Simulation summary

Ge5Si3 (Pm), (001) plane strained biaxially by +1.2% by GGA-PBEsol -> lowest ω_opt(Γ) (< 0 if imaginary) 59.32 cm⁻¹
AuCaCuGe2 (I-4m2) by r²SCAN -> ρ 7.851 g/cm3, ⟨d_NN⟩ 2.644 Å, unit cell dimension a 4.256 Å, lattice parameter c 10.41 Å, average distance from the Au site to its 4 nearest neighbors 2.535 Å
Mn2SnO4 (Cmmm) by GGA-PBEsol -> lowest ω_opt(Γ) (< 0 if imaginary) -32.86 cm⁻¹
Mg3Pt4Sb4Y (P-43m) by PET-OMAD-S (machine-learned potential) -> transverse sound velocity v_t of the polycrystalline aggregate 1.930 km/s, θ_D from the mean sound velocity 232.5 K
AsBiK4Na2 (P-6m2) by r2SCAN+rVV10 -> direction-averaged hole mass m_h (harmonic mean) 0.424 m₀
Bi3FeO (Pm-3m), on the lattice of Bi3GaO by MACE-MPA-0 (machine-learned potential) (remark: without LO-TO splitting) -> highest-frequency Γ mode without LO–TO splitting 173 cm⁻¹
As4Ba4InTl3 (Cm) by r²SCAN -> average distance from the As site to its 7 nearest neighbors 3.179 Å
rock-salt BaSe (Fm-3m) by r²SCAN -> mean atomic volume 36.7 Å3/atom [measured: volume = 35.94 Å³/atom (diffraction)]
B2N2NiY2Zn (P-4m2) by vdW-DF-cx -> DOS within ~0.2 eV of E_F 0.343 states/eV per atom
CsLi2SeCl (I4mm) by LAK -> direction-averaged hole mass m_h (harmonic mean) 2.505 m₀
CaAlSiO4F (C2/c) by r²SCAN -> mean atomic volume 10.8 Å3/atom [measured: volume = 10.75 Å³/atom (diffraction)]
NbVW (P4/nmm) by r²SCAN -> electron-phonon resistivity at 300 K 18.8 μΩ cm
InGa2P3 (I-4m2) by PBEsol on HSE06 bands + spin-orbit coupling -> hole drift mobility μ_p (⊥ c, T = 300 K) 288.2 cm² V⁻¹ s⁻¹, μ_h (∥ c, 300 K) 243.0 cm² V⁻¹ s⁻¹, average hole mobility in the strained plane at 300 K 288.2 cm² V⁻¹ s⁻¹, hole mobility perpendicular to the strained plane at 300 K 243.0 cm² V⁻¹ s⁻¹
Br2GaI (P63/mmc) by HSE (remark: doubtful: it relaxed to a cell whose proportions differ from the given one's by over 8%) -> mean atomic volume 43.7 Å3/atom
Hf2N3W2 (Imm2) by MACE-MPA-0 (machine-learned potential) -> mean atomic volume 12.2 Å3/atom
Ca2Cl3N3Sr3Zn (Cm) by r²SCAN -> mean atomic volume 20.2 Å3/atom
rock-salt titanium mononitride by HSE -> DOS within ~0.2 eV of E_F 0.321 states/eV per atom, average v_F 9.259 10⁵ m/s
PdPtSn4 (P4/mmm) by WC -> DOS within ~0.2 eV of E_F 0.379 states/eV per atom
Ag2Rb2Se4Ti (C222) by DD-r2SCANH+SOC -> calculated band gap 2.70 eV
Al2CuNi2 (P3m1) by EAM (force field) -> mean atomic volume 15.0 Å3/atom
CsGaH2 (Cmcm) by GGA-PBEsol (remark: doubtful) -> average high-frequency dielectric constant 6.920, zero-frequency electronic refractive index (directional average) 2.631
SrPdAl3 (I4mm) by GGA-PBEsol -> C33 119.8 GPa, C44 42.03 GPa, direction-averaged Drude plasma frequency 5.436 eV, ab-plane unscreened plasma frequency 5.494 eV, c-axis Drude plasma frequency 5.320 eV, (ρλ)_avg over directions 12.35 10⁻¹⁶ Ω m²
Li2GeS3 (Cc) by GGA-PBEsol -> lowest ω_opt(Γ) (< 0 if imaginary) 73.60 cm⁻¹, average high-frequency dielectric constant 4.880, zero-frequency electronic refractive index (directional average) 2.209
N2Sc4SeSn (P-6m2), constrained to the Sc4SnC2Se lattice by r2SCAN+SOC -> DOS within ~0.2 eV of E_F 0.384 states/eV per atom